DFT results

Formula & Symmetry & System & Theory & Remark & CBM depth below vacuum [eV] & expt. \\
\hline
SrTe (strontium telluride) & P6$_3$/mmc & (11$\bar{2}$0) surface plane, 11.5 Å thick & optPBE-vdW & - & 3.0 & SrTe (Fm-3m): electron affinity = 2.4 eV (temperature dependence of conductivity and thermionic emission) \\
(010)-oriented GaAl$_3$N$_2$P$_2$ surface & Cm & 6.9 Å thick & r²SCAN & - & 3.5 & - \\
(110)-oriented Mn$_2$Ta$_2$O$_7$ surface & C2/m & 10.5 Å thick & HSE & not the ground state & 2.9 & - \\
RbCaSb & - & (100) film, about 11 Å thick & GGA-PBEsol & - & 2.2 & - \\
CdZnSe2 & Pmn21 & (100) surface, 8.2 Å film & GGA-PBEsol & - & 4.0 & - \\
(010)-oriented CuCdGaS$_3$ surface & Cm & 3.8 Å thick & HSE & - & 3.2 & - \\
CsHO & Pnma & (100) surface, 8.8 Å film & r2SCAN+rVV10 & - & 0.5 & - \\
(100)-oriented GaAl$_2$As$_3$ surface & Pmn2$_1$ & 6.0 Å thick & HISS & - & 4.8 & - \\
RbKAg2Te2 & P-3m1 & (11-20) surface, 9.5 Å film & GGA-PBEsol & - & 2.8 & - \\
MgSc$_2$SnO$_6$ & - & film, in (10$\bar{1}$0) orientation,, roughly 9 angstroms thick, using the ordered phase's crystallographic axes, outermost scandium atoms replaced by aluminum & r²SCAN & - & 4.8 & - \\
TlIO$_4$ (thallium periodate) & I4$_1$/a & (001) surface plane, 12.6 Å thick & HSE & - & 4.5 & - \\
HgS (mercury sulfide) & Pmmn & (100) surface plane, 6.3 Å thick & r²SCAN & - & 4.9 & - \\